Calculated properties

CdI2-type hafnium disulphide, nanosheet, number of layers: 5; PBE+D3(BJ); CBM depth below vacuum 5.23 eV
C54-titanium disilicide, V<sub>Ti</sub><sup>0</sup>, 36 atoms/cell; DFT (PBE); density of states N(E) averaged over approximately E<sub>F</sub> ± 0.4 eV 0.426 states/eV per atom
ZnSnO<sub>3</sub> (zinc metastannate) (space group C2/m, No. 12), (001) surface plane, film thickness 11.8 Å; DFT (PBE); ionization potential 7.66 eV
In (space group I4/mmm); PET-OMat-S (machine-learned potential) (remark: doubtful: it relaxed to a cell whose proportions differ from the given one's by over 8%); mean atomic volume 27.7 A^3/atom [measured: volume = 26.02 Å³/atom (diffraction)]
Ga<sub>2</sub>PAs (space group R3m, No. 160), P<sub>i</sub><sup>0</sup>, 32-atom supercell, referenced to the pure elements; DFT-LDA (remark: doubtful: it includes the strain energy of another functional's geometry); formation enthalpy 3.43 eV
WAl<sub>4</sub> intermetallic (space group P1, No. 1), V<sub>Al</sub><sup>0</sup> (site 1 of 7), 30 atoms/cell; DFT-LDA (remark: doubtful); density of states N(E) averaged over approximately E<sub>F</sub> ± 0.4 eV 0.426 states/eV per atom
yttrium aluminum nitride (YAl<sub>2</sub>N<sub>3</sub>) (space group Cmc2<sub>1</sub>, No. 36), (110) surface plane, film thickness 10.0 Å; DFT (PBEsol); ionization potential 3.80 eV
baddeleyite-type hafnia, (001) surface plane, film thickness 10.3 Å; DFT (PBEsol); avg. NN distance r<sub>NN</sub> 2.004 Å; film thickness (nucleus to nucleus) 9.895 Å; closest atom–atom distance 1.945 Å